Calculations on tetragonal Bi<sub>2</sub>GdO<sub>4</sub>Cl (space group P4/mmm) (-3% (001) biaxial strain) with PBEsol yield a length of lattice vector a of 3.751 angstrom, a cell length c of 9.084 angstrom, a crystallographic density D<sub>x</sub> of 8.764 g/cm^3, an average nearest-neighbor distance of 2.357 angstrom, a d<sub>min</sub>(Bi–first shell) of 2.200 angstrom and a largest Bi–ligand distance in the first coordination shell of 2.200 angstrom. Experimentally, unstrained Bi2GdO4Cl (P4/mmm) has a = 3.876, c = 8.922 Å (powder, diffraction). With PBEsol, we obtain for orthorhombic HgMgSeTe (space group Pmm2) a length of lattice vector a of 4.451 angstrom, a b of 4.472 angstrom, a cell length c of 6.151 angstrom, a crystallographic density D<sub>x</sub> of 5.853 g/cm^3 and an average nearest-neighbor distance of 2.662 angstrom. Calculations on tetragonal CuPd<sub>2</sub>Hf (space group I4/mmm) with r2SCAN yield a length of lattice vector a of 3.962 angstrom, a cell length c of 7.755 angstrom, a crystallographic density D<sub>x</sub> of 12.41 g/cm^3, an average nearest-neighbor distance of 2.772 angstrom and a minimum distance from Pd to any other atom of 2.772 angstrom. Calculations on hydrogen bromide phase III (+1.2% (001) biaxial strain) with r2SCAN+D3(BJ) (remark: doubtful) yield a length of lattice vector a of 6.274 angstrom and a cell length c of 5.357 angstrom. When HBr (Cmc21) is measured, a = 6.12, b = 5.44, c = 5.614 Å (diffraction, on the paper's own axes). With r2SCAN, we obtain for tetragonal CoFe<sub>3</sub>Mn (space group I4mm) a length of lattice vector a of 2.821 angstrom. Calculations on hexagonal InCoSc<sub>3</sub> (space group P6<sub>3</sub>/mmc) (-2.4% uniaxial deformation along [1-100]) with r2SCAN yield a length of lattice vector a of 6.791 angstrom, a cell length c of 5.123 angstrom, a crystallographic density D<sub>x</sub> of 4.929 g/cm^3, an average nearest-neighbor distance of 2.594 angstrom, a d<sub>min</sub>(Co–first shell) of 2.428 angstrom and a largest Co–ligand distance in the first coordination shell of 2.561 angstrom. Calculations on triclinic C<sub>19</sub>Cr<sub>2</sub>Fe<sub>3</sub>O<sub>19</sub>Sb<sub>2</sub> (space group P-1) with r2SCAN+rVV10 yield a length of lattice vector a of 8.832 angstrom, a b of 10.16 angstrom, a cell length c of 15.71 angstrom, a crystallographic density D<sub>x</sub> of 2.537 g/cm^3, an average nearest-neighbor distance of 1.278 angstrom and a d<sub>min</sub>(C–first shell) of 1.142 angstrom. When it is measured, a = 9.105, b = 10.458, c = 16.242 Å (single crystal, 293 K, single-crystal X-ray diffraction, on the paper's own axes). Calculations on hexagonal Al<sub>2</sub>CuPtTi<sub>2</sub> (space group P-6m2) (-1.6% uniaxial deformation along [1-100]) with r2SCAN yield a length of lattice vector a of 4.299 angstrom, a cell length c of 5.521 angstrom, a crystallographic density D<sub>x</sub> of 7.598 g/cm^3, an average nearest-neighbor distance of 2.568 angstrom, a d<sub>min</sub>(Al–first shell) of 2.476 angstrom and a largest Al–ligand distance in the first coordination shell of 2.864 angstrom. With HSE06+D3, we obtain for tellurite (tellurium dioxide) (P = 4 GPa) a length of lattice vector a of 5.139 angstrom, a b of 5.582 angstrom, a cell length c of 11.83 angstrom, a crystallographic density D<sub>x</sub> of 6.248 g/cm^3, an average nearest-neighbor distance of 1.901 angstrom and a d<sub>min</sub>(Te–first shell) of 1.896 angstrom. Experimentally, TeO2 (Pbca) has a = 5.464, b = 5.607, c = 12.035 Å (diffraction, on the paper's own axes). Experimentally, TeO2 (tellurite, Pbca) at ambient pressure has a density of 5.9 g/cm³ (specific gravity of mineral). Calculations on y-YDS with r2SCAN yield a length of lattice vector a of 5.042 angstrom, a b of 8.073 angstrom, a cell length c of 7.343 angstrom, a crystallographic density D<sub>x</sub> of 4.063 g/cm^3, an average nearest-neighbor distance of 1.726 angstrom and a conventional unit-cell parameter β of 108.9 °. In experiments on it, a = 5.036, b = 8.065, c = 7.327 Å (single crystal, single-crystal X-ray diffraction, on the paper's own axes). In experiments on Y2Si2O7 (phase not stated), the density is 4.06 g/cm³. With HSE06+D3, we obtain for triclinic C<sub>8</sub>H<sub>16</sub>N<sub>2</sub>O<sub>8</sub>S<sub>2</sub> (space group P-1) (P = 4.5 GPa) a length of lattice vector a of 5.088 angstrom, a b of 6.100 angstrom, a cell length c of 9.789 angstrom, a crystallographic density D<sub>x</sub> of 1.949 g/cm^3, an average nearest-neighbor distance of 1.139 angstrom and a d<sub>min</sub>(H–first shell) of 1.023 angstrom. In experiments on C8H16N2O8S2 (P-1), a = 5.275, b = 6.651, c = 10.44 Å (single crystal, 295 K, single-crystal X-ray diffraction, on the paper's own axes). Calculations on cubic PtIrBa<sub>2</sub>O<sub>6</sub> (space group Fm-3m) with r2SCAN yield a length of lattice vector a of 8.139 angstrom, a crystallographic density D<sub>x</sub> of 9.338 g/cm^3 and an average nearest-neighbor distance of 2.193 angstrom.